We ran r2SCAN meta-GGA on PbHgMoO5 [P-1] and found that its E_f is -1.6 eV/atom.

When KGa3 [I-4m2] is calculated with r2SCAN meta-GGA, the E_f is -0.2 eV/atom.

When zinc blende MgS is calculated with r2SCAN meta-GGA, the mean atomic volume is 23 Å³/atom. Measurements on MgS (Fm-3m) find a volume of 17.61 Å³/atom (diffraction).

When YPt2Al [P63/mmc] is calculated with r2SCAN meta-GGA, the mean atomic volume is 19 Å³/atom.

We ran r2SCAN meta-GGA on LiCa2Zn [Fm-3m] and found that its E_f is -0.1 eV/atom.

When NaTaS3 [C2/m] is calculated with r2SCAN meta-GGA, the volumetric mass density is 5.31 g/cm³ and the cohesive energy Ec is 4.74 eV/atom.

When KRu(CO3)2 [R-3] is calculated with r2SCAN meta-GGA, the volumetric mass density is 3.50 g/cm³ and the cohesive energy Ec is 5.39 eV/atom.

When ThMgCo4 [F-43m] is calculated with r2SCAN meta-GGA, the mean atomic volume is 15 Å³/atom.

We ran r2SCAN+rVV10 on V2OF5 [P4cc] and found that its computed band gap is 0.9 eV.

When BaSrHf2O6 [I-42m] is calculated with HSE06 hybrid DFT, the mean atomic volume is 14 Å³/atom.

When RbAuTe [P213] is calculated with HSE06 hybrid DFT, the computed band gap is 1.2 eV.

We ran r2SCAN meta-GGA on LiNbO3 [C2/m] and found that its computed band gap is 3.5 eV. Measurements on LiNbO3 (R3c) find an optical gap of 3.85 eV (optical absorption).